First-principles data

Compound, Space group, Case, Theory, Remark, Result, measured
YZr3N4, Pm-3m, interstitial H, r2SCAN, -, single-atom hydrogen binding energy in the host -1.38 eV; volume change on inserting one H atom 4.0 Å³; change in total magnetization of the cell upon insertion of one H atom 0.00 μ_B, -
orthorhombic titanium tin oxide (Ti₂SnO₅), Pmmn, -, r2SCAN, -, ρ_calc 4.76 g/cm^3; energy relative to the most stable decomposition products 127 meV/atom; cohesive energy per atom 6.07 eV per atom, -
orthorhombic Ba-In compound BaIn₂, Imma, -, r2SCAN, -, average energy of a set of vacancies 1.10 eV, -
monoclinic Ba-Ir-Au compound Ba₃IrAu, P2₁/m, -, r2SCAN, -, ρ_calc 7.20 g/cm^3; energy relative to the most stable decomposition products 52 meV/atom; cohesive energy per atom 3.75 eV per atom; Fermi-level density of states 0.80 per eV per atom, -
Nb2Te3, C2/m, -, r2SCAN, -, fractional area of the dominant set of symmetry-equivalent faces on the Wulff polyhedron 80 %; flatness of the equilibrium crystal shape 8.38; elongation of the Wulff polyhedron 1.05, -
trigonal scandium thallium carbide (Sc₉Tl₃C₂), P3̄m1, -, r²SCAN+rVV10, -, V/N 19.8 A^3/atom, -
orthorhombic rubidium mercury telluride (Rb₂Hg₃Te₄), Pbcn, -, r²SCAN+rVV10, -, heat of formation -0.60 eV per atom, -
orthorhombic Y-Fe-In compound Y₆Fe₂In, Immm, -, r²SCAN+rVV10, the magnetic order is undecided, magnetization M 0.23 μB/atom, -
AuCd-type MoIr, -, -, revTPSS, -, computed energy band gap 0.00 eV, "band gap = 0 eV (a metal, no gap)"
orthorhombic Bi₂O₂S, Pnnm, -, r2SCAN, -, heat of formation -1.04 eV per atom, -
V5Ge3, I4/mcm, (321) surface, r²SCAN+rVV10, -, γ_surf 2.30 J/m², -
orthorhombic calcium aluminum antimonide (Ca₅Al₂Sb₆), Pbam, (120) face, r²SCAN+rVV10, -, γ_surf 0.80 J/m², -
tetragonal Mg-Zr-Ga compound MgZrGa₂ (211), P4/mmm, -, r2SCAN, -, γ_surf 1.32 J/m², -
zincblende CdS, F4̄3m, -, HSE06, -, heat of formation -0.77 eV per atom, "formation enthalpy = -148 kJ/mol (give or take 0.022, at 298 K, by oxide melt solution calorimetry)"
rutile GeO₂, P4₂/mnm, -, HSE06, or more, min[E_CB2(k) − E_CB1(k)] for k near the CBM (HSE06) 3 eV, -
ZrRuTe, F-43m, (111) surface, r2SCAN, may be polar, γ_surf 1.59 J/m², -